Simulation summary

tetragonal BaScGeF [P4/nmm] was studied in r2SCAN+D3(BJ) (remark: without LO-TO splitting), where its highest phonon wavenumber at q = 0 (without LO–TO splitting) equals 257 1/cm.

rhombohedral BaTiP2 [R-3m] was studied in DFT (PBEsol) (remark: without LO-TO splitting), where its highest phonon wavenumber at q = 0 (without LO–TO splitting) equals 305 1/cm.

Within DFT (PBEsol), trigonal ScGaAl2N4 [P3m1] (remark: without LO-TO splitting) is found to have a highest phonon wavenumber at q = 0 (without LO–TO splitting) of 759 1/cm.

Experimentally, Se (trigonal, P3121) at ambient pressure has a highest zone-centre phonon of 233 cm⁻¹ (vibrational spectroscopy). Se [C2/m] (at 4 GPa) was studied in vdW-DF (remark: without LO-TO splitting), where its highest phonon wavenumber at q = 0 (without LO–TO splitting) equals 340 1/cm.

rhombohedral Pt3SeS5 [R3] was studied in r2SCAN+D3(BJ) (remark: without LO-TO splitting), where its highest phonon wavenumber at q = 0 (without LO–TO splitting) equals 357 1/cm.

trigonal ZrPtS2Te2 [P3m1] was studied in r2SCAN+rVV10 (remark: without LO-TO splitting), where its highest phonon wavenumber at q = 0 (without LO–TO splitting) equals 309 1/cm.

Within MACE-MPA-0 (machine-learned potential), Cs2ZnF5 [P4/mmm] (+2% biaxial strain in the (001) plane, other dimensions held) (remark: without LO-TO splitting) is found to have a highest phonon wavenumber at q = 0 (without LO–TO splitting) of 436 1/cm.

monoclinic Y3Ag4InSe8 [C2/m] was studied in MACE-MPA-0 (machine-learned potential) (remark: without LO-TO splitting), where its highest phonon wavenumber at q = 0 (without LO–TO splitting) equals 244 1/cm.

rhombohedral Ni4Cu3 [R3] was studied in SevenNet-0 (machine-learned potential) (remark: without LO-TO splitting), where its highest phonon wavenumber at q = 0 (without LO–TO splitting) equals 239 1/cm.

Within DFT (PBEsol), tetragonal CaPdPtGe2 [I-4m2] (remark: without LO-TO splitting) is found to have a highest phonon wavenumber at q = 0 (without LO–TO splitting) of 238 1/cm.

In experiments on unstrained GeO2 (rutile, P42/mnm), the highest zone-centre phonon is 870 cm⁻¹ (B2g Raman). tetragonal GeO2 ([001], [100] shear strain component = +3.6%) was studied in MACE-MPA-0 (machine-learned potential) (remark: without LO-TO splitting), where its highest phonon wavenumber at q = 0 (without LO–TO splitting) equals 777 1/cm.

TaB [Cmcm] (+4.5% shear strain between [100] and [010]) was studied in HSE03 (remark: without LO-TO splitting), where its highest phonon wavenumber at q = 0 (without LO–TO splitting) equals 615 1/cm.

trigonal BAl3P3As [P3m1] was studied in r2SCAN+D3(BJ) (remark: without LO-TO splitting), where its highest phonon wavenumber at q = 0 (without LO–TO splitting) equals 698 1/cm.

When unstrained SiC (3C (zinc blende), F-43m) is measured, the highest zone-centre phonon is 797.5 cm⁻¹ (292 K, FTIR reflectance). trigonal SiC [P3m1] ([11-20] axis strained uniaxially by +3%) was studied in Vashishta (force field) (remark: without LO-TO splitting), where its highest phonon wavenumber at q = 0 (without LO–TO splitting) equals 1016 1/cm.

AsP3O4F4 [P1] was studied in rVV10 (remark: without LO-TO splitting), where its highest phonon wavenumber at q = 0 (without LO–TO splitting) equals 856 1/cm.

Within r2SCAN meta-GGA, trigonal Hg2ZnSe3 [P3m1] (remark: without LO-TO splitting) is found to have a highest phonon wavenumber at q = 0 (without LO–TO splitting) of 213 1/cm.